| crystal | space group | case | method | remark | result | lab value |
|---|---|---|---|---|---|---|
| Cu$_2$SiS$_3$ | Cmc2$_1$ | (100) surface plane, 16.2 Å slab | HSEsol | - | IP 5.92 eV | - |
| Co2NiGa3 | P4/mmm | Fe substituting for Co, 1 in 8 | r2SCAN meta-GGA | - | density of states within about 0.4 eV of the Fermi energy 0.496 states/eV per atom | - |
| Au$_5$BiS$_4$ | P$\bar{1}$ | (100) surface plane, 4.0 Å slab | PET-MAD-S 1.6 (machine-learned potential) | - | surface formation energy 0.36 J/m^2 | - |
| HfSn$_3$S$_4$Se$_4$ | Cm | ultrathin sheet, 2 monolayers | rVV10 | doubtful | IP 6.38 eV | - |
| karrooite (magnesium dititanate) | - | - | HSE06 hybrid DFT | - | calculated width of the largest electronic gap close to E$_F$ 4.481 eV; calculated electronic gap between occupied and empty levels 4.481 eV | band gap = 3.4 eV (pseudobrookite) |
| CsTl$_2$NbTe$_2$Se$_2$ | Fmm2 | - | DFT (PBEsol) | - | calculated electronic band gap 1.00 eV | - |
| Sr2Sn3O8 | C2/m | - | LAK | - | E$_{form}$ -2.44 eV per atom | - |
| ordered SrTe$_{2.5}$Se$_{0.5}$ | Cmm2 | - | r2SCAN meta-GGA | - | volume 32.9 Å^3/atom | - |
| Gd$_2$Ge$_2$O$_7$ (gadolinium digermanate) | C2/m | (110) surface plane, 5.5 Å slab | SevenNet-0 (machine-learned potential) | - | surface formation energy 0.94 J/m^2 | - |
| Y$_6$NiI$_{10}$ | P$\bar{1}$ | Hf atom occupying an Y lattice site (site 1 of 3), substituted fraction x = 1/12 | r2SCAN meta-GGA | - | a 7.589 Å; b 9.587 Å; cell parameter along the c axis 9.588 Å; average distance from the dopant atom to the nearest neighboring atom 2.403 Å; atomic volume change ΔΩ/Ω$_0$ -1.687 % | - |
| NbNiAl$_2$ | I$\bar{4}$m2 | - | r2SCAN meta-GGA | - | density of states within about 0.2 eV of the Fermi energy 0.825 states/eV per atom; Fermi velocity averaged over the Fermi surface 3.082 10⁵ m/s | - |
| MgCu$_2$P$_2$O$_8$ | P1 | - | DFT (PBEsol) | - | maximum atom-resolved spin moment 0.599 Bohr magnetons | - |
| ceria (ceric oxide) | - | - | HISS | - | calculated smallest valence-to-conduction band gap at the same k-point 4.452 eV | smallest direct gap = 3.27 eV (cubic fluorite, powder, UV-vis absorption) |
| NaAgCdSe$_2$ | P3m1 | - | HSE06 hybrid DFT | - | calculated smallest valence-to-conduction band gap at the same k-point 0.807 eV | - |
| Y$_3$Sc$_3$In$_2$N$_8$ | P2/m | - | MACE-MPA-0 (machine-learned potential) | - | G$_{Hill}$ 114.2 GPa; Young's modulus E in the Hill approximation 278.8 GPa; Poisson's ratio from the Hill-averaged bulk and shear moduli 0.221; longitudinal wave velocity of the polycrystalline aggregate 7.339 km s⁻¹; isotropic aggregate V$_S$ 4.393 km s⁻¹; Debye characteristic temperature from elastic data 614.9 K | - |
| HfPd$_2$Cu | I4/mmm | (100) surface plane, 3.9 Å slab | HSE06 hybrid DFT | doubtful | density of states within about 0.2 eV of the Fermi energy 0.717 states/eV per atom | - |
| MgIn$_2$Y$_3$Zn$_3$ | Amm2 | - | r2SCAN meta-GGA | - | volume 22.2 Å^3/atom | - |
| CaCoGa$_4$ | Cmcm | - | WC | doubtful: it includes the strain energy of another functional's geometry | E$_{form}$ -0.40 eV per atom | - |
| Sn$_2$Si$_5$CGe$_6$ | P1 | neutral Si interstitial, 28-atom simulation cell | DFT-LDA | - | calculated electronic gap between occupied and empty levels 0.000 eV | - |
| W$_2$MoVSe$_8$ | Pmm2 | neutral W vacancy defect (site 2 of 2), 24-atom simulation cell | v2-sregTM | doubtful: a missing or small moment may come from starting with too little spin, or none | density of states within about 0.4 eV of the Fermi energy 0.630 states/eV per atom | - |
| monoclinic diarsenic tritelluride | - | Bi atom occupying a Te lattice site (site 1 of 3), x_Bi = 8.33% | r2SCAN+D3(BJ) | - | calculated electronic gap between occupied and empty levels 0.000 eV | - |
| AgGaOS | P21/c | - | r2SCAN meta-GGA | - | minimum nearest-neighbour distance 1.863 Å | - |
| Ni2Fe2Pd3 | Cm | - | DFT (PBEsol) | - | net magnetization 1.12 μ_B/atom | - |
| Sc$_3$Ni$_4$P$_4$ | C2/m | neutral Ni-on-Sc antisite defect (6-fold site), 33-atom cell, chemical potentials of the pure elements | DFT-LDA | doubtful: it includes the strain energy of another functional's geometry | formation energy 3.91 eV | - |
| TlGeSbBr$_6$ | P312 | neutral H interstitial defect, 27-atom cell, chemical potentials of the pure elements | DFT-LDA | doubtful: it includes the strain energy of another functional's geometry | formation energy 2.20 eV | - |
| ordered In$_{0.5}$Ga$_{0.5}$P | R$\bar{3}$m | neutral In vacancy defect, 32-atom simulation cell | DFT-LDA | doubtful: the moment doesn't fit the electron count, so bands are partly filled on this k-mesh | net magnetic moment of the simulation cell (spin only) 0.554 Bohr magnetons; maximum atom-resolved spin moment 0.101 Bohr magnetons | - |
| SnS2 | Fd-3m | Te substituting for S, 1 in 32 | HSE06 hybrid DFT | - | calculated width of the largest electronic gap close to E$_F$ 1.701 eV; calculated electronic gap between occupied and empty levels 1.701 eV | SnS2 (P-3m1): band gap = 2.2 eV (n-type) |
| Mg3Hg2Se5 | I-4m2 | Sb substituting for Se (next to 4 Hg), 1 in 25 | r2SCAN meta-GGA | - | a 4.276 Å; cell parameter along the c axis 30.36 Å; avg. dopant–NN distance (4 neighbors) 2.703 Å; atomic volume change ΔΩ/Ω$_0$ 0.696 % | - |
| VSeSH | Pm | - | MACE-MPA-0+D3(BJ) (machine-learned potential) | - | G$_{Hill}$ 23.80 GPa; Young's modulus E in the Hill approximation 60.25 GPa; frequency of the highest optical mode at Γ in the computed cell 1237 1/cm; mixing enthalpy with respect to R3m VSe$_2$H and R3m VS$_2$H 0.756 meV/atom; Poisson's ratio from the Hill-averaged bulk and shear moduli 0.266 | - |
| Hf$_2$Ti$_4$NbN$_7$ | I4mm | Zr atom occupying a Ti lattice site (site 4 of 4), x_Zr = 12.5% | r2SCAN meta-GGA | - | a 3.105 Å; cell parameter along the c axis 30.76 Å; avg. dopant–NN distance (6 neighbors) 2.234 Å; atomic volume change ΔΩ/Ω$_0$ 1.722 % | - |
| V$_8$Ru | I4/mmm | (110) surface plane, 6.3 Å slab | WC | doubtful | density of states within about 0.2 eV of the Fermi energy 1.415 states/eV per atom | - |
| PtPd2Ge4 | R-3m | Ni substituting for Pt, 1 in 4 | r2SCAN meta-GGA | - | a 3.931 Å; cell parameter along the c axis 27.10 Å; avg. dopant–NN distance (8 neighbors) 2.512 Å; atomic volume change ΔΩ/Ω$_0$ -1.345 % | - |